Simulation summary

compound	space group	system	theory	remark	highest phonon wavenumber at q = 0 (without LO–TO splitting) [cm⁻¹]	expt.
CsAu2F3	Immm	keeping the CsAg2F3 lattice	HSE06 hybrid DFT	without LO-TO splitting	286	-
Ta3W5	Im-3m	-	HSE12	without LO-TO splitting	213	-
Hf2Ti2As	P-3m1	-	MACE-MPA-0 (machine-learned potential)	without LO-TO splitting	209	-
Ti3Sn	Pm-3m	-	DFT (PBEsol)	without LO-TO splitting	246	-
ordered Ba2Si0.5Ge0.5O4	Pmn2_1	under an applied pressure of 4 GPa	HSE06 hybrid DFT	without LO-TO splitting	939	-
LiGaS2 (lithium gallium disulfide)	I-42d	-	MACE-MPA-0 (machine-learned potential)	without LO-TO splitting	358	-
Sr2Sc2O5	P4/mmm	-	MACE-MPA-0+D3(BJ) (machine-learned potential)	without LO-TO splitting	748	-
Cd3BiClI2	Pm	-	r2SCAN meta-GGA	without LO-TO splitting	193	-
PtZnAg2	P4mm	-	MACE-MPA-0 (machine-learned potential)	without LO-TO splitting	170	-
Ti3ZnAl2	Cmmm	-	HSE06 hybrid DFT	without LO-TO splitting	319	-
Sr2CuO2Br	R-3m	-	PET-OMAD-S (machine-learned potential)	without LO-TO splitting	644	-
Hf2PtSe4Te2	P3m1	-	rVV10	without LO-TO splitting	203	-
Cs2AuBr	R3m	-	PET-MAD-S 1.6 (machine-learned potential)	without LO-TO splitting	78	-
PdAu2Zn2	R-3m	under an applied pressure of 6 GPa	r2SCAN meta-GGA	without LO-TO splitting	194	-
Bi2Sn3Sb6	R3m	-	SevenNet-l3i5 (machine-learned potential)	without LO-TO splitting	132	-
CaTlN	P4/nmm	-	DFT (PBEsol)	without LO-TO splitting	573	-
LiY2AuO2Te2	P-4m2	+2.4% uniaxial deformation along [100]	DFT-LDA	without LO-TO splitting	479	-
FeAl (iron monoaluminide)	Imma	(001)-plane biaxial strain: +2%	PET-OMat-S (machine-learned potential)	without LO-TO splitting	371	-
Ruddlesden-Popper distrontium titanate	I4/mmm	(110)-plane biaxial strain: +1%	PET-OMAD-S (machine-learned potential)	without LO-TO splitting	535	unstrained Sr2TiO4 (I4/mmm): highest zone-centre phonon 578 cm⁻¹ (powder, Raman)
VSe2 (vanadium(IV) selenide)	Pbca	keeping the HfSe2 lattice	DFT (PBEsol)	without LO-TO splitting	271	-
β-mercury(II) sulfide	-	-	BLYP	without LO-TO splitting	134	HgS (F-43m): highest zone-centre phonon 177 cm⁻¹ (film, optical spectra)
Ga2Al3P5	Cm	-	r2SCAN meta-GGA	without LO-TO splitting	448	-
CsCaSbBr6	P312	-	r2SCAN meta-GGA	without LO-TO splitting	214	-
SrMgZnGa2	I-4m2	at 1 GPa	r2SCAN meta-GGA	without LO-TO splitting	254	-
ordered Al0.75Ga0.25P0.25As0.25Sb0.5	Amm2	-	PET-OMAD-S (machine-learned potential)	without LO-TO splitting	376	-
ordered Cs0.5K0.5H2N	Pm	-	PET-OMAD-S (machine-learned potential)	without LO-TO splitting	3344	-
VFeF6	R-3	+2% biaxial strain parallel to (0001), zero out-of-plane strain	DFT (PBEsol)	without LO-TO splitting	557	-
BaPt2Zn2	I4/mmm	[100], [001] shear strain component = +2.25%	PET-OMAD-S (machine-learned potential)	without LO-TO splitting	178	-
Tl2CdZnF6	P4/mmm	-	r2SCAN meta-GGA	without LO-TO splitting	492	-
Cs2PbSe2O8	R-3m	on the lattice of Rb2PbSe2O8	DFT (PBEsol)	without LO-TO splitting	897	-
ordered TiS0.5Se0.5Te	Pm	-	rVV10	without LO-TO splitting	321	-
delta-Pd2Al3	-	-	optPBE-vdW	without LO-TO splitting	320	-